crystal, symmetry, theory, volume per atom [Å³ per atom], observed
NaBeAs, P63/mmc, HSE06 hybrid DFT, 18.7, volume 18.85 Å³/atom (diffraction)
InBe2CuTe4, I-42m, r2SCAN meta-GGA, 26.4, -
PtPdSr2P2, Imm2, r2SCAN meta-GGA, 21.6, -
Ba2TlBr3F2, I4/mmm, r²SCAN+rVV10, 29.1, -